DFT results

K₂AgMgF₆ (P4/mmm) | r²SCAN | hole mass (in the ab plane): 1.6 m_e | hole mass (along c): 23 m_e
BaSrSiO₄ (P2₁/m) | r²SCAN | shear modulus: 22.8 GPa | Young's modulus: 60.5 GPa | Poisson ratio: 0.33 | density: 4.72 g/cm³ | hydrostatic bulk modulus: 50.6 GPa | universal anisotropy index: 3.0
Cu₂InSe₂S (Cc) | r²SCAN | band centre from the Fermi level (filled shells, Se 4p): -3.26 eV | electrons per atom (filled shells, S 3p): 4.7 | band centre from the Fermi level (filled shells, S 3p): -3.87 eV
Ca₂NiCuP₂ (P6̄m2) | r²SCAN | shear modulus: 51.6 GPa | Young's modulus: 129 GPa | Poisson ratio: 0.25 | density: 4.05 g/cm³ | hydrostatic bulk modulus: 83.7 GPa | universal anisotropy index: 0.30
ZrCu₆Si₂ (P4/mmm) | r²SCAN | reflectance (450 nm): 51 % | reflectance (550 nm): 47 % | reflectance (633 nm): 52 % | reflectance (650 nm): 56 %
YHgTe2 (P-1) | r2SCAN+rVV10 | nearest neighbours (Hg–Hg): 2.62 Å | nearest neighbours (Hg–Te): 2.71 Å | nearest neighbours (Y–Te): 3.05 Å
NaTl-type LiIn | r²SCAN | elastic constant (C11): 49.3 GPa | elastic constant (C12): 34.6 GPa | elastic constant (C44): 37.5 GPa [expt.: C11 55.89 GPa (single crystal, 293 K, ultrasonic), C12 41.69 GPa (single crystal, 293 K, ultrasonic), C44 26.36 GPa (single crystal, 293 K, ultrasonic)]
Y₂Mg₃Zn₃ (R3m) | r²SCAN | interband ε2 (0.5 eV): 24 | interband ε2 (0.75 eV): 16 | interband ε2 (1 eV): 24 | interband ε2 (1.25 eV): 30 | interband ε2 (1.5 eV): 21 | interband ε2 (2 eV): 15
GaAlSb₂ (I4̄2d) | r2SCAN+rVV10 | shear modulus: 33.5 GPa | Young's modulus: 83.9 GPa | Poisson ratio: 0.25 | density: 4.90 g/cm³ | hydrostatic bulk modulus: 56.8 GPa | universal anisotropy index: 0.46
Pb3MgNb2O9 (Cm) | r2SCAN shifted to the HSE06 gap | refractive index at long wavelengths: 2.35 | electronic permittivity: 5.52 | refractive index at 589 nm: 2.44 | birefringence at long wavelengths: 0.080 | birefringence at 589 nm: 0.098 | Abbe number: 21 [expt.: Pb3MgNb2O9 (Pm-3m): refractive index 2.53 (single crystal, at 632.8 nm, 298 K); Pb3MgNb2O9 (cubic perovskite (average), B-site disordered relaxor, Pm-3m): electronic permittivity 5.83 (single crystal, fit of IR reflectivity)]
C23H24Cl2CoN5O2P (P1) | HSE06 | calculated least direct gap: 3.86 eV
TiTa₂Pd (P4mm) | r²SCAN | quadrupole coupling size (Pd): 144 MHz | highest NQR line (Pd): 43.1 MHz
BaCaNiF₇ (P2₁/c) | r2SCAN+U shifted to the HSE06 gap | refractive index at long wavelengths: 1.58 | electronic permittivity: 2.50 | refractive index at 589 nm: 1.61 | birefringence at long wavelengths: 0.105 | birefringence at 589 nm: 0.121 | Abbe number: 31
LaSc3(BO3)4 (C2/c) | r²SCAN | mean Bader basin volume (La): 18.4 Å³ | mean Bader basin volume (Sc): 8.4 Å³ | mean Bader basin volume (B): 1.5 Å³ | mean Bader basin volume (O): 14.4 Å³
Sr₃Fe₂O₄Cl₂ (I4/mmm) | r2SCAN+U | calculated band gap: 2.82 eV
KCaScCl₆ (P3̄1c) | r2SCAN+rVV10 | hole mass (in the ab plane): 20 m_e | hole mass (along c): 3.2 m_e
Y₈IrGe₃Te₄ (R3̄m) | r2SCAN+rVV10 | interband ε2 (3 eV): 12 | interband ε2 (5 eV): 10
LiInSiF6 (P312) | r²SCAN | mean Bader charge (Li): 0.92 e | mean Bader charge (In): 0.99 e | mean Bader charge (Si): 3.41 e | mean Bader charge (F): -0.89 e
La₂FeGa₂Ge₄ (I4/mmm) | r²SCAN | log moment slope with log volume: 0.76 | hydrostatic bulk modulus: 76.4 GPa
Y₃Si (Pnma) | r²SCAN | field gradient Vzz (Si): -2.21 ×10²¹ V/m² | field gradient's asymmetry (Si): 0.44
Sr5Au6 (Cmmm) | r²SCAN | absorption of a small sphere in water (400 to 700 nm): 30 μm²/μm³ | absorption of a small sphere in water (700 to 1350 nm): 10 μm²/μm³
YZn₂ (Imma) | r²SCAN | interband ε2 (3 eV): 7.7 | interband ε2 (5 eV): 8.6
tricalcium tungstate (R3̄) | HSE06 | calculated band gap: 4.90 eV [expt.: Ca3WO6 (P21/c): band gap 3.6 eV (powder, diffuse reflectance)]
Pt₃P₂S₈ (P3̄m1) | HSE06 | calculated band gap: 2.87 eV
BaNi₂In₅ (Immm) | r²SCAN | states at the Fermi level: 0.31 per eV per atom
sodium zirconium arsenate (R3̄c) | r2SCAN shifted to the HSE06 gap | refractive index at 589 nm (across c): 1.71 | refractive index at 589 nm (along c): 1.72
BaCu₂S₂ (I4₁/amd) | r²SCAN | bulk over shear modulus: 3.34 | longitudinal sound speed: 3.66 km/s | transverse sound speed: 1.69 km/s | mean sound speed: 1.91 km/s | Debye temperature: 194 K | minimum lattice thermal conductivity: 0.46 W/(m K)
CaYTe₂ (R3̄m) | r2SCAN+rVV10 | formation energy: -1.72 eV per atom
LiAlSiO₄·H₂O (Pna2₁) | r²SCAN | energy above hull: 5 meV/atom | cohesive energy: 5.31 eV/atom | density: 2.27 g/cm³
La3CrAl3Ge2 (P-62m) | r²SCAN | mean Bader charge (La): 1.30 e | mean Bader charge (Cr): -0.46 e | mean Bader charge (Al): 0.02 e | mean Bader charge (Ge): -1.76 e
Sr₂LaPd₄Ge₄ (Immm) | r²SCAN | nearest neighbours (Ge–Ge): 2.46 Å | nearest neighbours (Pd–Ge): 2.50 Å | nearest neighbours (Sr–Ge): 3.26 Å | nearest neighbours (La–Pd): 3.28 Å
Y₂Fe₂Si₂B (C2/m) | r²SCAN | bulk modulus: 101 GPa